Simulation summary

We ran DFT-PBE on Co3Pd2Ni2 (space group R3m) (-1.6% biaxial strain in the (0001) plane) and found that its relative change in the (0001) interplanar spacing is 1.093 %.

We ran r²SCAN+D3(BJ) on CuSn₂ZnO₄ (space group P4mm, #99) (under 1.5 GPa) and found that its cell volume per atom is 13.7 Å³/atom.

When B2 ScRu (space group Pm3̄m, #221) is calculated with DFT-PBEsol, the cell volume per atom is 15.9 Å³/atom. In the lab, ScRu (Pm-3m) shows a volume of 16.43 Å³/atom (diffraction).

When half-Heusler ZrPtSn is calculated with DFT-PBEsol, the cell volume per atom is 21.2 Å³/atom.

When Ba₃SrRu₂O₉ (space group P3̄m1, #164) is calculated with SevenNet-0 (machine-learned potential), the formation energy from the elements is -2.04 eV per atom.

We ran DFT-PBEsol on zinc-blende CdS (-1% (110) biaxial strain) and found that its elastic strain energy is 1.635 meV per atom and its mean in-plane stress σ∥ (positive = tensile) is -0.888 GPa.

When SrMg2Bi2 (space group P-3m1) (+2.4% uniaxial strain along [11-20]) is calculated with DFT-PBEsol, the a-axis lattice constant is 4.798 Å, the lattice constant c is 7.845 Å, the D_calc is 5.799 g/cc, the average nearest-neighbor distance is 3.024 Å, the minimum distance from Bi to its nearest neighbors is 2.932 Å and the distance from Bi to its farthest first-shell neighbor is 2.960 Å.

We ran rev-vdW-DF2 on WPtSe₂Te₂ (space group P2/m, #10) and found that its cell volume per atom is 24.2 Å³/atom.